Simulation summary

Crystal & Space group & Case & measured & Method & Remark & Result \\
\hline
LaSO & Cmce & (110) surface, 10.7 Å film & bulk LaSO (Cmce): band gap 2.56 eV (powder, diffuse reflectance) & HSE06@PBE & - & theoretical energy gap 2.90 eV \\
CSi3 & P3m1 & (11-20) face, thickness t = 6.7 Å & - & MACE-MPA-0 (machine-learned potential) & - & specific surface energy 0.91 J/m² \\
diamond (carbon) & - & N at a substitutional site (N(C)), site fraction 1/54 & - & GGA-PBE & - & substitution energy E_sub 4.54 eV \\
SnSSe & C2 & As substituting for Se (site 2 of 2), 1 in 8 & - & GGA-PBE & - & total magnetic moment per cell 0.955 μ_B; maximum site-projected spin moment 0.226 μ_B \\
AlNaSi & P4/nmm & neutral vacant Al site (Va(Al)), 24-atom simulation cell & - & GGA-PBEsol & - & density of states within about 0.4 eV of the Fermi energy 0.245 states/eV per atom \\
CdSe2Zn & Cm & (010) face, thickness t = 10.3 Å & - & HSE & - & electron affinity χ 3.70 eV \\
BaC2Cl2N2PbS2 & Pm & - & - & LAK & doubtful: it includes the strain energy of another functional's geometry & enthalpy of formation -0.97 eV/atom \\
AgAl3 & P2/c & (110) face, thickness t = 14.3 Å & - & GGA-PBE & - & specific surface energy 0.89 J/m² \\
AlGaN4Sc2 & P4/mmm & neutral vacant N site (Va(N)) (next to 1 Al, 1 Ga and 4 Sc), 32-atom cell, chemical potentials of the pure elements & - & LAK & doubtful: it includes the strain energy of another functional's geometry & formation energy E_f 3.47 eV \\
Fe3Co2Pd & Cmmm & - & - & GGA-PBE & - & density of states within about 0.2 eV of the Fermi energy 0.950 states/eV per atom; spin polarization near the Fermi level -72.12 %; maximum site-projected spin moment 2.946 μ_B \\
TaW2 & Fmmm & (001) face, thickness t = 20.2 Å & - & MACE-MPA-0 (machine-learned potential) & - & specific surface energy 3.38 J/m² \\
demicheleite-(Cl) (bismuth sulfochloride) & - & neutral Cl self-interstitial (Cl(i)), 24-atom simulation cell & - & PBE+D3(BJ) & - & total magnetic moment per cell 0.926 μ_B; maximum site-projected spin moment 0.227 μ_B \\
NaPtInPb & F-43m & - & - & GGA-PBEsol & - & V/N 20.3 Å³ per atom \\
Ge5N8Si & R-3m & - & - & PBE+D3(BJ) & doubtful: it includes the strain energy of another functional's geometry & formation energy referenced to the Fd-3m phases of Si3N4 and Ge3N4 1.452 meV/atom \\
zinc-blende BeSe & F-43m & - & - & GGA-PBE & - & V/N 17.4 Å³ per atom \\
As4Ga7Sb3 & R3 & - & - & GGA-PBE & - & VRH shear modulus G 32.78 GPa; polycrystalline Young's modulus (Hill) 81.13 GPa; C11 99.99 GPa; C12 30.14 GPa; C13 24.18 GPa; C33 106.7 GPa \\
C3NbSi2 & P3m1 & B-on-C substitution (B(C)) (site 2 of 6), 16.7% B doping & - & rSCAN & - & density of states within about 0.4 eV of the Fermi energy 0.224 states/eV per atom \\
Al5As2In3P3Sb3 & Pm & - & - & r²SCAN & - & effective mass of electrons 0.13 m₀ \\
C15 Ni2Zr & - & Sc-on-Zr substitution (Sc(Zr)), 12.5% Sc doping & - & GGA-PBEsol & - & unit-cell parameter a 6.863 Å; mean dopant–neighbour distance over the 16 closest atoms 2.874 Å; per-atom volume change ΔV/V0 -0.345 % \\
WSSe & P-3m1 & As substituting for S, under +1.5% of biaxial strain in the (0001) plane (on the ordered crystal's own axes), 1 in 8 & - & PBE+D3(BJ) & - & unit-cell parameter a 3.264 Å; c lattice constant 12.33 Å; mean dopant–neighbour distance over the 3 closest atoms 2.536 Å; per-atom volume change ΔV/V0 -0.602 % \\
Pt2GeSi & Pmc21 & - & - & GGA-PBEsol & - & V/N 15.6 Å³ per atom \\
C2NbTa & P-3m1 & Mo-on-Nb substitution (Mo(Nb)), site fraction 1/8 & - & GGA-PBE & - & substitution energy E_sub 1.09 eV \\
ZnTiAs2S8 & C2 & - & - & r²SCAN & - & theoretical Eg^dir 0.631 eV \\
As2In3Sb & I-4m2 & Ge-on-Sb substitution (Ge(Sb)), site fraction 1/5 & - & revPBE & doubtful & total magnetic moment per cell 0.347 μ_B; maximum site-projected spin moment 0.072 μ_B \\